Crystal	Symmetry	System	Method	Remark	Result	measured
monoclinic Cu7In3	C2	+2% [010] uniaxial strain	PBE	-	V/N 15.1 Å^3/atom	unstrained Cu7In3 (P-1): volume = 14.67 Å³/atom (diffraction)
trigonal Ga2Al4N3Sb3	P3m1	-	rVV10	-	V/N 18.5 Å^3/atom	-
monoclinic ordered PbS0.5Te0.5	C2/m	+3% [001] uniaxial strain	r2SCAN	-	hole effective mass (harmonic mean over directions) 0.140 m0	-
2H-tungsten diselenide	-	-1.5% [0001] uniaxial strain	LDA	-	calculated VBM–CBM gap 0.77 eV	unstrained WSe2 (layer-type, P63/mmc): band gap = 1.2 eV
tetragonal LuNi2Si2	I4/mmm	-	PBE	-	ρ0λ along c 7.034 10⁻¹⁶ Ω m²	-
monoclinic ordered MoReS2.5Se1.5	Pm	uniaxially strained by +1.6% along [010], zero transverse strain	LDA	-	near-Fermi-level density of states (DOS, window half-width ≈ 0.4 eV) 0.458 states/eV per atom	-
rhombohedral ordered Ga0.5Al1.5O3	R3	+1.5% biaxial strain parallel to (0001)	LDA	-	minimum optical phonon frequency ω_min at the Γ point (imaginary modes negative) 216.5 cm⁻¹	-
tetragonal gadolinium oxyselenide (Gd2O2Se)	I4/mmm	with the lattice vectors of Gd2O2Te	PBEsol	-	maximum atom-resolved spin moment 6.779 μB	-
Pd4SiGe3	Pm	at 20 GPa	PET-MAD-S 1.6 (machine-learned potential)	-	V/N 14.1 Å^3/atom	-
orthorhombic ordered W0.5Mo0.5Se2	Pmmn	-	GFN1-xTB (tight binding)	-	hole effective mass (harmonic mean over directions) 1.091 m0	-
orthorhombic NiCu7	Cmmm	-	PBE	-	a 5.115 Å; cell length b 7.162 Å; cell length c 5.114 Å; density 8.926 g/cm3; mean nearest-neighbor separation 2.541 Å	-
orthorhombic ordered Hf0.25Zr0.5Ti0.25O2	Amm2	-	PBEsol	doubtful	hole effective mass (harmonic mean over directions) 1.623 m0	-